Calculated properties

## YOBiS2 (P4/nmm)
PBE+D3(BJ) results
remark: doubtful: the k-points may have missed a band edge, or a crossing of bands
computed E_g: 0.84 eV

## Pb2HfTiO6 (Pmm2)
DFT (r2SCAN) results
computed E_g: 2.70 eV

## Cs2PdC2 (P-3m1)
DFT (r2SCAN) results
computed E_g: 1.89 eV

## ScInAlN3 (P3m1)
hybrid DFT (HSE06) results
computed E_g: 2.93 eV

## Mo4S3Se3Te2 (P3m1)
PBE+D3(BJ) results
computed E_g: 0.26 eV

## half-Heusler TaFeSb
GW (G0W0@LDA) results
computed E_g: 0.79 eV
lab value: band gap = 0.53 eV (room-temperature FTIR reflectance)

## Li2AuCl3 (P-3m1)
HSEsol results
computed E_g: 2.79 eV

## ZnSn2GeO4 (Cm), +1.2% (100) biaxial strain
HSE06@PBE results
computed E_g: 2.07 eV

## In3Sn2 (Fmmm)
DFT (PBE) results
computed E_g: 0.00 eV

## GeTiO4 (Cmmm), using the GeSiO4 cell parameters
HSE03 results
computed E_g: 2.87 eV

## ordered W0.25Mo0.75Se0.25Te1.75 (P3m1)
HSE06@PBE results
computed E_g: 0.95 eV

## cubic BaF2 (Fm-3m), -3% biaxial strain in the (110) plane
HSE06@PBE results
computed E_g: 8.72 eV
lab value: unstrained BaF2 (cubic fluorite, Fm-3m): band gap = 11.0 eV

## PbZnTe2 (P63mc)
HSE06@PBE results
computed E_g: 0.95 eV

## monoclinic Nb6C5, uniaxial ε_[100] = +2.4%, ε_⊥ = 0
DFT (PBE) results
computed E_g: 0.00 eV
lab value: unstrained Nb6C5 (phase not stated): band gap = 0 eV (a metal, no gap)

## ordered Hg0.5Mg0.5S0.75Se0.25 (P3m1)
DFT (r2SCAN) results
computed E_g: 0.89 eV

## TiNbTe4 (P-6m2), at 4 gigapascals
rev-vdW-DF2 results
computed E_g: 0.00 eV

## In3Sc2AlN6 (P31m), on the lattice of In3AlGa2N6
DFT (r2SCAN) results
computed E_g: 2.11 eV

## ordered Hf0.5Zr0.5N (C2/m), -1.2% axial strain in the [010] direction
DFT (PBE) results
computed E_g: 0.00 eV

## KLaTi2O6 (P4/mmm)
B3LYP results
computed E_g: 3.47 eV

## zinc-blende GaP (F-43m), +2% uniaxial strain along [110], other dimensions held
GW (G0W0@PBE) results
computed E_g: 1.97 eV
lab value: GaP (F-43m): band gap = 2.3 eV (p-type)

## tetragonal LaOF, uniaxial ε_[110] = -3.6%, ε_⊥ = 0
HSE06@PBE results
computed E_g: 6.79 eV

## CrSBr (Pmmn), without spin polarization
DFT (PBEsol) results
computed E_g: 0.00 eV
lab value: CrSBr (Pmmn): optical gap = 1.34 eV (295 K, exciton resonance from polarised reflectance)

## Ba2YTaO6 (Fm-3m), -1% uniaxial strain along [110]
HSE06@PBE results
computed E_g: 5.11 eV
lab value: unstrained Ba2YTaO6 (Fm-3m): band gap = 4.6 eV (powder, diffuse reflectance)

## WMoO4 (P-6m2), -1% biaxial strain in the (0001) plane
DFT (PBEsol) results
computed E_g: 0.67 eV

## LiMnAs (P4/nmm), -0.5% (001) biaxial strain
DFT (PBEsol) results
remark: doubtful: the gap is so narrow that the bands may be crossed or inverted
computed E_g: 0.05 eV

## NaBiF2Br2 (P4mm), -1% (001) biaxial strain
DFT (PBEsol) results
computed E_g: 1.46 eV

## BaZrO3 (I4/mcm), -1.5% uniaxial strain along [001], other dimensions held
DFT (PBEsol) results
computed E_g: 3.20 eV
lab value: unstrained BaZrO3 (Pm-3m): band gap = 4.93 eV (powder, diffuse reflectance)

## Ir2Si (P63/mmc), using the Pt2Si cell parameters
DFT (PBE) results
computed E_g: 0.00 eV

## K2Sb2Al2O7 (P-3m1)
HSE06@PBE results
computed E_g: 4.46 eV

## Au4NI (I-4m2)
WC results
computed E_g: 0.00 eV

## ScTaMo2 (P2/m), -1% biaxial strain in the (001) plane
DFT (PBE) results
computed E_g: 0.00 eV

## ordered Mg0.5Zn0.5O (P3m1), P3m1 atomic arrangement with 12% mixed pairs
HSE06@PBE results
computed E_g: 2.92 eV
lab value: Mg0.5Zn0.5O (alloy): band gap = 4.5 eV (film, metastable solid solution)